Simulation summary

xieite (Cr$_{2}$FeO$_{4}$), Cr$_{\mathrm{Fe}}^{0}$, cell size N$_{atoms}$ = 42
functional: GW (G₀W₀@r2SCAN)
remark: doubtful
theoretical widest gap near the Fermi level: 1.127 eV
measured: undoped Cr2FeO4 (Fddd): band gap 2.5 eV (single crystal, 10 K, optical conductivity onset from reflectivity)

Nb2WRuO8 (space group Cmmm)
functional: HSE06
theoretical band gap: 0.00 eV

Sn$_{2}$SSe$_{3}$ (space group #8), two-dimensional (2D) nanosheet, 2-layer-thick film
functional: LAK
remark: doubtful
electron affinity: 4.94 eV

Ba2Au3CuAs4 (space group C222), Sb substituting for As (site 3 of 3), 1 in 12
functional: r2SCAN-L
density of states within about 0.4 eV of the Fermi level: 0.362 states/eV per atom

Ag4Zn (space group C2/m), Cu substituting for Ag, 1 in 24
functional: PET-MAD-S 1.6 (machine-learned potential)
substitution energy: 0.26 eV

wolframite-type MoMgO$_{4}$ (space group #13), Ag$_{\mathrm{Mo}}$, 1-in-4 replacement
functional: r2SCAN+D3(BJ)-ATM
substitution energy: 12.22 eV

Bi4SnSiO10 (space group Cm)
functional: PBEsol
hole mass (harmonic mean over directions): 1.433 m_e

HfSn3Se8 (space group P-1), P substituting for Se (site 1 of 4), 1 in 16
functional: HSE06+D3(BJ)
theoretical gap between filled and empty levels: 0.076 eV
net spin moment of the cell: 1 μB
largest spin moment on one atom: 0.358 μB

TaKO$_{3}$ (space group #38)
functional: r2SCAN
remark: doubtful
hole mass (harmonic mean over directions): 1.470 m_e

Hg$_{5}$CdTe$_{6}$ (space group #1), H$_{\mathrm{i}}^{0}$, 24-site supercell, all Δμ = 0 relative to the elemental phases
functional: HSE06
remark: doubtful: it includes the strain energy of another functional's geometry
defect formation energy: 1.39 eV

HgInAu$_{5}$AgMg$_{4}$ (space group #10)
functional: GAM
density of states within about 0.4 eV of the Fermi level: 0.267 states/eV per atom
energy of mixing from Mg4Ag6InHg and Mg4Au6InHg in the P2/m structure: -7.174 meV/atom

SnHfS$_{4}$ (space group #15), two-dimensional (2D) nanosheet, 1L
functional: r2SCAN+D3(BJ)
theoretical band gap: 1.42 eV